Computed values

indium vanadate (InVO4) (Cmcm, orthorhombic) / DFT-PBE / lattice constant a: 5.799 Å / length of lattice vector b: 8.703 Å / lattice constant c: 6.747 Å; vs measured: a = 5.758, b = 8.53, c = 6.587 Å (powder X-ray diffraction, on the paper's own axes)
cesium chloride (CsCl), (110)-cut slab, around 14 angstroms thick, outermost chlorine swapped out for bromine / DFT-PBE / calculated direct band gap: 3.968 eV
cubic Laves phase ScFe2, Mg_Sc, site fraction 1/8 / DFT-PBEsol / density of states within about 0.4 eV of the Fermi energy: 0.868 states/eV per atom / near-E_F spin polarization: 1.14 % / total spin magnetic moment of the cell: 20.53 μ_B / largest single-site spin moment (m_max): 1.593 μ_B
RuFe2(100) surface (Fmmm, orthorhombic), 5.7 Å thick / DFT-PBE / net spin moment: 1.8 Bohr magnetons per atom
Al2InGaO6 (R3), Mo substituting for Al (site 2 of 2), 1 in 8 / DFT-r2SCAN / total spin magnetic moment of the cell: 3 μ_B
K3P (P63/mmc), neutral P vacancy, 24-atom cell / DFT-PBEsol / calculated largest spacing between adjacent energy levels near the Fermi level: 0.382 eV / calculated gap between the highest occupied and lowest unoccupied levels: 0.000 eV
SnSeS (Imma, orthorhombic) / HSE06@PBE (remark: doubtful: the cells may differ in a second way, such as a distortion that only some of them made, so their differences needn't come from the stated change) / calculated E_g: 1.1 eV; vs measured: SnSeS (alloy, P-3m1): band gap = 1.59 eV (nanostructure, diffuse reflectance)
thortveitite-type Mg2As2O7 (C2/m) / DFT-PBEsol / minimum interatomic distance: 1.683 Å
ordered ZnS0.5Se0.5(11-20) surface (P3m1, trigonal), 7.8 Å thick / SevenNet-l3i5 (machine-learned potential) / surface energy: 0.3 J/m2
chalcopyrite CuBS2 / revTPSS (remark: doubtful: it includes the strain energy of another functional's geometry) / formation energy: -0.3 eV per atom
2H-aluminum phosphide(10-10) surface, 16.8 Å thick / PBE0@PBE / E_vac − E_CBM: 3.3 eV
YInSi2O7 (C2, monoclinic) / DFT-PBE / hole effective mass m_h* harmonically averaged over directions: 2.431 m_0
manganese arsenide (MnAs) (Pnma, orthorhombic), (100) slab, 10.8 Å thick / DFT-PBE / workfunction: 4.8 eV
InGa2As3(010) surface (Imm2, orthorhombic), 18.7 Å thick / HSE03 / calculated E_g: 1.1 eV
silicon carbide (SiC) (R3m, rhombohedral), In_Si, +2% biaxial strain in the (111) plane, 1/16 doping / DFT-PBEsol (remark: doubtful) / total spin magnetic moment of the cell: 0.280 μ_B / largest single-site spin moment (m_max): 0.042 μ_B
wurtzite zinc oxide / DFT-PBEsol / formation energy: -1.5 eV per atom; vs measured: formation enthalpy = -348.28 kJ/mol (298.15 K)
Hf3MoN4 (Pmn21) / r²SCAN+D3(BJ)-ATM / density of states within about 0.4 eV of the Fermi energy: 0.337 states/eV per atom
BAlAsSb (R3m, rhombohedral) / DFT-PBEsol / calculated E_g: 0.6 eV
Sc4InN5 (Immm), (010) surface, 6.8 Å film / DFT (LDA) / calculated E_g: 0.6 eV
VNbC2 (P-6m2, hexagonal), S_C, site fraction 1/18 / DFT-PBEsol / substitution energy: -2.0 eV
Ti4SiPd(11-20) surface (P-6m2, hexagonal), 6.7 Å thick / PW91 / workfunction: 3.7 eV
CoPdNi (P3m1), Ag substituting for Ni, 11.1% Ag / DFT-PBEsol / lattice constant a: 2.605 Å / lattice constant c: 6.243 Å / average distance from the dopant site to its 12 nearest neighbors: 2.635 Å / relative change in mean atomic volume: 1.972 %
ScInAl2O6 (R3) / DFT (LDA) / calculated E_g: 3.3 eV
Ba2CdAs2 (Cmc21, orthorhombic) / DFT-PBEsol / lattice constant a: 4.556 Å / length of lattice vector b: 17.18 Å / lattice constant c: 8.033 Å / density ρ: 5.674 g/cm³ / average nearest-neighbour interatomic distance: 2.929 Å / average bond length from Cd to its 4 closest atoms: 2.802 Å; vs measured: a = 4.592, b = 17.405, c = 8.053 Å (150 K, diffraction, on the paper's own axes)